Simulation summary

Ga12 In4 Sb1 Se11 Te4 (P3m1) by PBEsol+D3 (remark: doubtful) => largest atomic spin magnetic moment 0.035 μB
fully lithiated graphite (LiC<sub>6</sub>), (10-10) face, 3.7 Å film by r²SCAN => surface energy 3.78 J m⁻²
Cd4 S2 Se1 Te1 (Pm) by Stillinger-Weber (force field) => alloy formation enthalpy from the P3m1 parent compounds Cd<sub>2</sub>SSe and Cd<sub>2</sub>STe 2.795 meV per atom
yttrium fluoride (YF<sub>3</sub>) (Pnma), (010) face, 10.4 Å film by PBE0@PBE => valence band maximum below the vacuum level 11.37 eV
ordered Ga<sub>0.6</sub>Al<sub>0.4</sub>P(11-20) (R3m), 7.8 Å film by GGA-PBEsol => electron affinity 4.28 eV
copper(I) oxide (Cu<sub>2</sub>O) (Pn-3m), (111) face, 10.0 Å film by GGA-PBEsol => valence band maximum below the vacuum level 5.04 eV; vs lab value: ionisation energy = 5.62 eV (cuprite, simple cubic, (111) face, 300 K, photoemission with 6 eV laser light)
Cu2ScGaO4 (P-3m1), neutral O interstitial, 32-atom cell by GGA-PBE (remark: doubtful: the moment doesn't fit the electron count, so bands are partly filled on this k-mesh) => total spin moment per cell 0.877 μB, largest atomic spin magnetic moment 0.172 μB
Ba3GaN3 (P63/m) by PBE0@PBE => theoretical lowest direct bandgap 2.044 eV
Cu1 Ni1 Sb2(11-20) (P-3m1), 6.1 Å film by DFT-LDA => theoretical band gap 0.00 eV
Ag1 Au3 (Pm-3m) by GGA-PBE => incompressibility 114 GPa
AlFe (Pm-3m), (110) surface, 6.0 Å film by GGA-PBEsol => net magnetization 0.79 Bohr magnetons per atom
CrSb2 (Pnnm), (001) surface, 7.9 Å film by GGA-PBE (remark: doubtful: it includes the strain energy of another functional's geometry) => surface energy 0.69 J m⁻²
Pt (Fm-3m), neutral H interstitial, 27-atom cell by GGA-PBE => electronic DOS in a window of about ±0.4 eV centered on the Fermi energy 1.356 states/eV per atom
Bi1 Sb5 Te9 (Cm) by HSEsol => theoretical band gap 0.38 eV
MnP-type platinum monogermanide(001), 12.3 Å film by SCAN => vacuum work function 4.78 eV
Ba1 C1 Cl1 N1 S1(010) (P2<sub>1</sub>/m), 9.1 Å film by GGA-PBEsol => valence band maximum below the vacuum level 5.72 eV
Au1 Cu4 (R-3m) by DFT-LDA => atomic volume 12.3 Å³ per atom
NbMoSSe3 (P3m1), Br substituting for Se (site 1 of 3), 1 in 12 by PBE+D3(BJ) => a-axis length 3.319 Å, unit-cell parameter c 12.34 Å, ⟨d<sub>NN</sub>⟩ (dopant site, 3-fold coordination) 2.584 Å, ΔV<sub>atom</sub>/V<sub>atom</sub> -0.828 %
Mo1 S2 Te2 W1 (P3m1), W<sub>Mo</sub>[0] defect (next to 3 S and 3 Te), 36-atom cell by rev-vdW-DF2 => mean radial shift ⟨Δr⟩ of the defect's first neighbours (negative if inward) 0.000 Å, largest displacement of a host atom 0.008 Å
Cr7 W6 (R-3m) by PET-OMat-S (machine-learned potential) => G<sub>VRH</sub> 71.38 GPa, E<sub>Hill</sub> 195.2 GPa, stiffness matrix element C11 351.9 GPa, stiffness matrix element C12 197.0 GPa, stiffness matrix element C13 184.6 GPa, stiffness matrix element C33 377.8 GPa
As1 Bi1 O10 P1 Sb1 (P1) by GGA-PBE => formation energy from the elements -1.29 eV atom⁻¹
As1 Bi1 Si1 Zn1 (R3m), Sn<sub>As</sub> defect, 1 in 7 by GGA-PBE (remark: doubtful: it includes the strain energy of another functional's geometry) => energy of substitution 1.35 eV
arsenic selenide (As<sub>2</sub>Se<sub>3</sub>) (C2/m), 2D sheet, 1 layer by DFT-LDA => valence band maximum below the vacuum level 5.29 eV
LaRh3B (Pm-3m), N substituting for B, 1 in 8 by r²SCAN => a-axis length 4.255 Å, ⟨d<sub>NN</sub>⟩ (dopant site, 6-fold coordination) 2.098 Å, ΔV<sub>atom</sub>/V<sub>atom</sub> -0.171 %
TaNb3Co8 (R3m) by PBE+rVV10L (remark: doubtful: it includes the strain energy of another functional's geometry) => formation energy from the elements -0.17 eV atom⁻¹
Hf1 Si6 Ta2(001) (C222), 13.3 Å film by GGA-PBEsol => surface energy 2.61 J m⁻²
Bi1 Sb3 Se2 Te4 (Cm), As<sub>Te</sub> defect (site 1 of 4), 1 in 12 by r2SCAN+D3(BJ) => theoretical energy separation between the highest filled and lowest empty states 0.000 eV
Al1 C1 W1 Zr1 (P-6m2) by GGA-PBE => electronic DOS in a window of about ±0.4 eV centered on the Fermi energy 0.518 states/eV per atom
PdSeS (Pca21), (010) surface, 5.7 Å film by optB88-vdW (remark: doubtful: it includes the strain energy of another functional's geometry) => surface energy 0.57 J m⁻²
rhombohedral germanium telluride(11-20), 4.2 Å film by r²SCAN => electron affinity 4.10 eV; vs lab value: GeTe (R3m): electron affinity = 4.2 eV (2e+20 carriers per cm³, from Al-Al2O3-GeTe junction, tunnelling)
Cd2Sn3O8 (C2/m) by SCAN (remark: doubtful) => hole effective mass (harmonic mean over directions) 3.016 m_0
GaAl2P2As (Imm2), (010) surface, 11.8 Å film by PBE+D3(BJ) => electron affinity 4.13 eV